Calculated properties

Compound & Space group & System & Method & Remark & Computed E$_{gap}$ [eV] & experimental value \\
\hline
Ca$_{2}$TiSnO$_{6}$ & P4/mmm & - & r2SCAN+rVV10 & - & 2.20 & - \\
SiC & Pmm2 & - & rev-vdW-DF2 & - & 0.00 & SiC (6-layer polytype, P63mc): band gap 3.02 eV (an indirect gap, less the exciton's binding energy, at 4.2 K, by photoluminescence) \\
SrCaVO$_{4}$ & I4mm & - & DFT-PBE & - & 0.00 & - \\
K2NiF4-type Ba$_{2}$ZrO$_{4}$ & - & - & WC & - & 3.03 & - \\
Na$_{2}$AuP & Cmcm & +1% strain applied along the [001] axis & DFT-PBE & - & 0.33 & - \\
TiTa2NbN4 & R3m & at 8 GPa & DFT-r2SCAN & - & 0.00 & - \\
CsNiCl3-type CsCdBr$_{3}$ & - & - & HSE06@PBE & - & 3.96 & optical gap 4.1 eV (experimental value quoted from earlier work) \\
Ta$_{2}$WMoS$_{8}$ & Cm & - & rev-vdW-DF2 & - & 0.00 & - \\
Ca$_{3}$AsSb & Pmm2 & under biaxial strain of +1% in the (001) plane & GW (G₀W₀@PBE) & - & 1.55 & - \\
IrMn & Cmmm & - & WC & not the ground state & 0.00 & - \\
NaCl-type ZrSe & - & - & DFT-HSE06 & - & 0.00 & - \\
ScSbTe$_{3}$ & - & 2D slab & DFT-PBE & - & 0.49 & - \\
W$_{2}$Se$_{3}$Te & P3m1 & - & HSE06@PBE & - & 1.26 & - \\
NiPS$_{3}$ & C2/m & (001) in-plane biaxial strain of +1.5%, no out-of-plane cell relaxation & r2SCAN0 & - & 4.07 & unstrained NiPS3 (monoclinic, C2/m): optical gap 1.6 eV \\
LaLuAl$_{2}$O$_{6}$ & R32 & - & revPBE & - & 4.86 & - \\
Rh2O3(II)-type In$_{2}$O$_{3}$ & - & - & DFT-PBEsol & - & 0.89 & In2O3 (bixbyite): band gap 2.9 eV (direct, dipole-forbidden) \\
HfMoN$_{2}$ & P4/mmm & at the lattice parameters of TiMoN$_{2}$ & RPBE & - & 0.00 & - \\
CuSiSb$_{2}$ & P4/mmm & - & DFT-r2SCAN & - & 0.00 & - \\
NaLiSe2 & P3m1 & P3m1 order with 25% unlike pairs & HSE06@PBE & - & 1.16 & - \\
Al$_{3}$Ga$_{3}$N$_{4}$As$_{2}$ & Amm2 & - & DFT-PBEsol & - & 0.00 & - \\
InGaP$_{2}$ & P3m1 & - & r2SCANh & - & 1.85 & Ga0.5In0.5P (alloy, F-43m): band gap 1.92 eV (298 K, totally disordered alloy, near 1:1 Ga:In) \\
Sr$_{3}$ZrTi$_{2}$O$_{9}$ & P$\bar{3}$m1 & under biaxial strain of -1.5% in the (11$\bar{2}$0) plane & DFT-PBEsol & - & 2.14 & - \\
GeSiO$_{4}$ & C2 & - & PBE0 & - & 6.67 & - \\
Mg3Ag13 & P4mm & -2% biaxial strain in the (001) plane & DFT-PBEsol & - & 0.00 & - \\